As measured, BaCu2S4Sn (P3121) has a band gap of 1.88 eV (UV-vis diffuse reflectance). DD-RSH-CAM with spin-orbit coupling gives BaCu2S4Sn [P3121] a computed band-gap energy of 2.44 eV.
DFT-r2SCAN predicts that the (001) NNbTa2 surface [P4/nmm] has a WF of 3.40 eV.
DFT-PBEsol gives C2CrTi [R-3m] a compression modulus of 311 GPa.
DFT-HSE06 predicts that BaLiN [P42/mmc] has a computed band-gap energy of 0.30 eV.
r²SCAN+rVV10 gives ZrSiS [P4/nmm] an elongation of the Wulff shape of 1, an equilibrium morphology flatness of 2.59, a Wulff area fraction of the main facet family of 54 %, a surface energy weighted by Wulff facet area fractions of 1.074 J m-2, a formation energy ΔEf for a 5 nm crystallite of -1.224 eV atom⁻¹ and a sphericity of the equilibrium crystal shape of 0.79.
RPA on RPBE's orbitals, for r²SCAN's lowest face gives sinoite (N2OSi2) a surface energy γ (RPA) of 2.09 J m-2.
r²SCAN+rVV10 predicts that AsBiTl2 [I-42d] (remark: with most of the surface rearranged) has an area fraction of {001} facets in the Wulff shape of 2 %.
r²SCAN+rVV10 gives AgGaS5Zn3 [P1] a Wulff area fraction of the main facet family of 20 %.
r²SCAN+rVV10 gives O5Pb3Ti [P21] a density of 8.02 g/cm3, an energy relative to competing phases of 47 meV per atom and a cohesive energy per atom of 5.13 eV atom⁻¹.
r²SCAN+rVV10 predicts that BiO4Te [Cc] has a compression modulus of 94 GPa.
DFT-r2SCAN predicts that BiCu3Ni4O12 [Im-3] has a density of 7.35 g/cm3, an energy relative to competing phases of 7 meV per atom, a cohesive energy per atom of 4.28 eV atom⁻¹ and a density of states at the Fermi level of 0.17 per eV per atom.
a fit to the RPA's screening (on r²SCAN's bands) predicts that As2GeSe4 [R-3m] has a screening parameter μ of 1.23 Å⁻¹.